YbSnSb (Cmcm) | BEEF-vdW | average volume per atom 27.5 Å³/atom
selenium dioxide (P2_1) | r2SCAN+rVV10 | average volume per atom 14.8 Å³/atom; vs lab value: SeO2 (P42/mbc): volume = 14.75 Å³/atom (286 K, diffraction)
Li3NiSi (R3m) | r²SCAN | average volume per atom 12.8 Å³/atom
Y7Sc3Ge6 (P-62m) | PBE | average volume per atom 24.0 Å³/atom